Simulation summary

[HSE12] V5Mo4Rh (P4/mmm), (110) surface, 4.3 Å film: work function = 4.62 eV
[BEEF-vdW] Ta2Re4W (C2/m): density of states within about 0.4 eV of the Fermi level = 0.674 states/eV per atom
[DFT-LDA] SrNi4O8 (R-3m), Mg on the Ni site (Mg_Ni) (site 1 of 2), 6.25% Mg doping: density of states within about 0.4 eV of the Fermi level = 0.631 states/eV per atom, spin polarisation near the Fermi level = 30.55 %, net spin moment of the cell = 5.176 μB, largest spin moment on one atom = 0.773 μB
[HISS] MoPd12 (Im-3), neutral Pd vacancy, 26-atom cell: density of states within about 0.4 eV of the Fermi level = 0.571 states/eV per atom
[r2SCAN meta-GGA] Lu2HfIn5 (Cmmm): volume = 23.3 Å³ per atom
[r²SCAN+rVV10] Ge2As2Te5 (P-3m1), Ir substituting for Ge, 1 in 8 (remark: doubtful: the moment doesn't fit the electron count, so bands are partly filled on this k-mesh): net spin moment of the cell = 0.554 μB, largest spin moment on one atom = 0.086 μB
[HSE06 hybrid DFT] Hf4ZnAlN2 (P-6m2), (11-20)-oriented surface, 6.4 Å thick (remark: doubtful: it includes the strain energy of another functional's geometry): surface energy = 2.07 J/m²
[rev-vdW-DF2] CdMn2Br6 (C2/m), sheet, 2 layers thick: electron affinity = 4.68 eV
[SevenNet-0 (machine-learned potential)] SrBe2N2 (I4/mcm): volume = 12.1 Å³ per atom; vs measured: volume = 11.93 Å³/atom (diffraction)
[HSE06 hybrid DFT] Pd6CuAl2 (Fmmm), (001) surface, 12.1 Å film: calculated band gap = 0.00 eV
[HSE06 hybrid DFT] CuTa2Sb3 (P-4m2): density of states within about 0.4 eV of the Fermi level = 0.390 states/eV per atom
[HSEsol] Rb2NaRhCl6 (P-3m1), (11-20)-oriented surface, 10.4 Å thick: calculated smallest direct gap = 3.132 eV